Compound & Symmetry & Case & Method & Remark & Result & experiment \\
\hline
Pr2Mn9B2C4 & P6/mmm & - & DFT (PBE) & - & lattice parameter along the a axis 5.337 Å; unit cell dimension c 8.122 Å & - \\
GeIn2Te4 & R-3m & - & DFT (PBEsol) & - & lattice parameter along the a axis 4.178 Å; unit cell dimension c 39.08 Å; ρ_calc 6.852 g cm⁻³; avg. NN distance r_NN 2.911 Å & - \\
daubréelite (iron chromium sulfide) & - & - & DFT (PBE) & not the ground state & lattice parameter along the a axis 9.992 Å; ρ_calc 3.837 g cm⁻³; avg. NN distance r_NN 2.341 Å; minimum distance from S to its nearest neighbors 2.311 Å; distance from sulfur to the furthest atom in its first coordination sphere 2.416 Å & a = 9.966 Å (daubreeite, spinel type, 298 K, X-ray diffraction), density = 3.866 g/cm³ (daubréelite, X-ray density) \\
Sr2TiSnO6 & I4/m & +1% uniaxial strain along [001] & DFT (PBE) & - & lattice parameter along the a axis 5.638 Å; unit cell dimension c 8.198 Å; ρ_calc 5.579 g cm⁻³; avg. NN distance r_NN 2.120 Å; minimum distance from Ti to its nearest neighbors 1.972 Å; distance from titanium to the furthest atom in its first coordination sphere 2.000 Å & - \\
ZnSO4 (zinc sulphate) & Pnma & -2% biaxial strain in the (100) plane & DFT (PBE) & - & lattice parameter along the a axis 8.820 Å; b-axis lattice constant 6.698 Å; unit cell dimension c 4.748 Å; ρ_calc 3.823 g cm⁻³; avg. NN distance r_NN 1.571 Å; minimum distance from Zn to its nearest neighbors 1.990 Å & ZnSO4 (Pnma): a = 8.588, b = 6.74, c = 4.77 Å (298 K, X-ray powder diffraction, on the paper's own axes); unstrained ZnSO4 (Pnma): density = 3.8 g/cm³ \\
ordered InP0.25As0.75 & Pmm2 & - & DFT (PBEsol) & - & lattice parameter along the a axis 4.271 Å; b-axis lattice constant 8.554 Å; unit cell dimension c 6.027 Å; ρ_calc 5.392 g cm⁻³; avg. NN distance r_NN 2.595 Å; minimum distance from As to its nearest neighbors 2.627 Å & - \\
BaPdF4 & I4/mcm & - & DFT (PBE) & - & lattice parameter along the a axis 6.275 Å; unit cell dimension c 11.04 Å; ρ_calc 4.888 g cm⁻³; avg. NN distance r_NN 2.125 Å & a = 6.12, c = 10.981 Å (KBrF4 type), density = 5.16 g/cm³ (KBrF4 type, X-ray) \\
ordered GeS0.25Se0.75 & Pmc2_1 & -1% uniaxial strain along [100] & rev-vdW-DF2 & - & lattice parameter along the a axis 7.597 Å; b-axis lattice constant 4.413 Å; unit cell dimension c 10.89 Å; ρ_calc 5.089 g cm⁻³; avg. NN distance r_NN 2.524 Å; minimum distance from Se to its nearest neighbors 2.578 Å & - \\